{"compound": "CaLaFeO4", "space_group": "P4/nmm", "method": "hybrid DFT (HSE06)", "largest local moment [μB]": 3.84, "saturation magnetization [T]": 0.00, "energy advantage of parallel spin alignment over the best alternative arrangement [meV per magnetic atom]": -214}
{"compound": "CaCo3Cu5", "space_group": "P3m1", "method": "DFT (r2SCAN)", "remark": "the magnetic order is undecided", "largest local moment [μB]": 1.94, "saturation magnetization [T]": 0.52, "absolute DOS spin polarization at E_F [%]": 23, "energy advantage of parallel spin alignment over the best alternative arrangement [meV per magnetic atom]": 0.0}
{"compound": "La6NbNi", "space_group": "Pmmn", "method": "DFT (r2SCAN)", "remark": "the magnetic order is undecided", "largest local moment [μB]": 0.12, "saturation magnetization [T]": 0.02, "absolute DOS spin polarization at E_F [%]": 3}
{"compound": "Ti4O5", "space_group": "I4/m", "method": "r²SCAN+U", "largest local moment [μB]": 0.88, "saturation magnetization [T]": 0.00, "energy advantage of parallel spin alignment over the best alternative arrangement [meV per magnetic atom]": -231.4}
{"compound": "Co2FeSi", "space_group": "Fm-3m", "method": "DFT (r2SCAN)", "largest local moment [μB]": 3.10, "saturation magnetization [T]": 1.59, "absolute DOS spin polarization at E_F [%]": 71, "energy advantage of parallel spin alignment over the best alternative arrangement [meV per magnetic atom]": 185, "expt.": "ordered moment 2.6 μB (L2_1 full Heusler, for Fe, 300 K, XMCD at L2), saturation magnetisation 1.508 T (L21)"}
{"compound": "Cu4Mn3FeIn8O20", "space_group": "Pmm2", "method": "DFT (r2SCAN)", "largest local moment [μB]": 3.66, "saturation magnetization [T]": 0.00, "energy advantage of parallel spin alignment over the best alternative arrangement [meV per magnetic atom]": -189}
{"compound": "FeNiP", "space_group": "P-62m", "method": "DFT (r2SCAN)", "largest local moment [μB]": 2.63, "saturation magnetization [T]": 0.00, "absolute DOS spin polarization at E_F [%]": 0.00, "energy advantage of parallel spin alignment over the best alternative arrangement [meV per magnetic atom]": -65}
{"compound": "CuZnCoFeS4", "space_group": "P2", "method": "r²SCAN+rVV10", "largest local moment [μB]": 3.45, "saturation magnetization [T]": 0.00, "energy advantage of parallel spin alignment over the best alternative arrangement [meV per magnetic atom]": -286}
{"compound": "Sc4Si", "space_group": "P-1", "method": "DFT (r2SCAN)", "remark": "the magnetic order is undecided", "largest local moment [μB]": 0.40, "saturation magnetization [T]": 0.00, "absolute DOS spin polarization at E_F [%]": 0.00, "energy advantage of parallel spin alignment over the best alternative arrangement [meV per magnetic atom]": -3}
{"compound": "Fe4Pt5", "space_group": "I4/mmm", "method": "DFT (r2SCAN)", "remark": "the magnetic order is undecided", "largest local moment [μB]": 3.34, "saturation magnetization [T]": 1.36, "absolute DOS spin polarization at E_F [%]": 52, "energy advantage of parallel spin alignment over the best alternative arrangement [meV per magnetic atom]": 2}
{"compound": "Mo2SiO6", "space_group": "P42/mnm", "method": "DFT (r2SCAN)", "largest local moment [μB]": 0.44, "saturation magnetization [T]": 0.00, "absolute DOS spin polarization at E_F [%]": 0.00, "energy advantage of parallel spin alignment over the best alternative arrangement [meV per magnetic atom]": -20}
{"compound": "Mn2SiO6", "space_group": "P42/mnm", "method": "r²SCAN+U", "largest local moment [μB]": 2.52, "saturation magnetization [T]": 0.00, "energy advantage of parallel spin alignment over the best alternative arrangement [meV per magnetic atom]": -29}
{"compound": "YCoTiI7", "space_group": "P-3", "method": "r²SCAN+U+rVV10", "remark": "the magnetic order is undecided", "largest local moment [μB]": 2.65, "saturation magnetization [T]": 0.00, "energy advantage of parallel spin alignment over the best alternative arrangement [meV per magnetic atom]": -6}
{"compound": "Fe2S3", "space_group": "Cc", "method": "DFT (r2SCAN)", "largest local moment [μB]": 3.31, "saturation magnetization [T]": 0.00, "energy advantage of parallel spin alignment over the best alternative arrangement [meV per magnetic atom]": -591.8}
{"compound": "CsMnAs", "space_group": "P4/nmm", "method": "r²SCAN+rVV10", "largest local moment [μB]": 4.09, "saturation magnetization [T]": 0.00, "energy advantage of parallel spin alignment over the best alternative arrangement [meV per magnetic atom]": -340, "expt.": "ordered moment 4.07 μB (powder, for Mn, 10 K, neutron diffraction)"}
{"compound": "Y2Ge", "space_group": "Ima2", "method": "DFT (r2SCAN)", "remark": "the magnetic order is undecided", "largest local moment [μB]": 0.19, "saturation magnetization [T]": 0.01, "absolute DOS spin polarization at E_F [%]": 9, "energy advantage of parallel spin alignment over the best alternative arrangement [meV per magnetic atom]": 1}
{"compound": "TaMoCrC", "space_group": "P21/c", "method": "DFT (r2SCAN)", "largest local moment [μB]": 1.48, "saturation magnetization [T]": 0.32, "absolute DOS spin polarization at E_F [%]": 19, "energy advantage of parallel spin alignment over the best alternative arrangement [meV per magnetic atom]": 8}
{"compound": "NdTm4OsTe4", "space_group": "Cm", "method": "r²SCAN+rVV10", "remark": "4f moments left out; the magnetic order is undecided", "largest local moment [μB]": 0.05, "saturation magnetization [T]": 0.04, "absolute DOS spin polarization at E_F [%]": 8}
{"compound": "Mn2Fe3NiB3", "space_group": "Fmmm", "method": "DFT (r2SCAN)", "remark": "the magnetic order is undecided", "largest local moment [μB]": 2.69, "saturation magnetization [T]": 0.00, "absolute DOS spin polarization at E_F [%]": 0.00, "energy advantage of parallel spin alignment over the best alternative arrangement [meV per magnetic atom]": -1}
{"compound": "BaNiC", "space_group": "P21/m", "method": "DFT (r2SCAN)", "largest local moment [μB]": 0.08, "saturation magnetization [T]": 0.04, "absolute DOS spin polarization at E_F [%]": 6}
{"compound": "ZnVTe2", "space_group": "C2", "method": "r²SCAN+rVV10", "largest local moment [μB]": 2.55, "saturation magnetization [T]": 0.30, "energy advantage of parallel spin alignment over the best alternative arrangement [meV per magnetic atom]": 15}
{"compound": "Fe2Si2O7", "space_group": "Aea2", "method": "r²SCAN+U", "largest local moment [μB]": 3.70, "saturation magnetization [T]": 0.00, "energy advantage of parallel spin alignment over the best alternative arrangement [meV per magnetic atom]": -190}
{"compound": "MnSO4", "space_group": "Cmcm", "method": "r²SCAN+U", "largest local moment [μB]": 4.24, "saturation magnetization [T]": 0.00, "energy advantage of parallel spin alignment over the best alternative arrangement [meV per magnetic atom]": -5, "expt.": "ordered moment 4.8 μB (for Mn, 4.2 K, neutron powder diffraction)"}
{"compound": "Cu6HfO8", "space_group": "Fm-3m", "method": "r²SCAN+U", "largest local moment [μB]": 0.62, "saturation magnetization [T]": 0.00, "energy advantage of parallel spin alignment over the best alternative arrangement [meV per magnetic atom]": -52}
{"compound": "Mn3FeGe3", "space_group": "C2/m", "method": "DFT (r2SCAN)", "largest local moment [μB]": 3.47, "saturation magnetization [T]": 1.27, "absolute DOS spin polarization at E_F [%]": 0.00, "energy advantage of parallel spin alignment over the best alternative arrangement [meV per magnetic atom]": 8}
{"compound": "Ti2Co2NiCuIn2", "space_group": "P-4m2", "method": "DFT-PBEsol", "remark": "the magnetic order is undecided", "largest local moment [μB]": 0.90, "saturation magnetization [T]": 0.00, "absolute DOS spin polarization at E_F [%]": 0.00, "energy advantage of parallel spin alignment over the best alternative arrangement [meV per magnetic atom]": -1}
{"compound": "MnPdSb6", "space_group": "C2/m", "method": "r²SCAN+rVV10", "largest local moment [μB]": 3.39, "saturation magnetization [T]": 0.00, "absolute DOS spin polarization at E_F [%]": 0.00, "energy advantage of parallel spin alignment over the best alternative arrangement [meV per magnetic atom]": -128}
{"compound": "Ni11Sb", "space_group": "P-3m1", "method": "DFT-PBEsol", "largest local moment [μB]": 0.55, "saturation magnetization [T]": 0.40, "absolute DOS spin polarization at E_F [%]": 70, "energy advantage of parallel spin alignment over the best alternative arrangement [meV per magnetic atom]": 12}
{"compound": "Zn3CoTaN4", "space_group": "P21/c", "method": "DFT (r2SCAN)", "largest local moment [μB]": 1.77, "saturation magnetization [T]": 0.00, "energy advantage of parallel spin alignment over the best alternative arrangement [meV per magnetic atom]": -4}
{"compound": "KLaTc2O6", "space_group": "Pmn21", "method": "hybrid DFT (HSE06)", "largest local moment [μB]": 1.58, "saturation magnetization [T]": 0.00, "energy advantage of parallel spin alignment over the best alternative arrangement [meV per magnetic atom]": -275}
{"compound": "Cu6B12O25", "space_group": "C2", "method": "r²SCANh", "remark": "the magnetic order is undecided", "largest local moment [μB]": 1.26, "saturation magnetization [T]": 0.06, "energy advantage of parallel spin alignment over the best alternative arrangement [meV per magnetic atom]": -3}
{"compound": "MnSc2HfSe6", "space_group": "P31c", "method": "r²SCAN+rVV10", "largest local moment [μB]": 4.33, "saturation magnetization [T]": 0.00, "energy advantage of parallel spin alignment over the best alternative arrangement [meV per magnetic atom]": -17}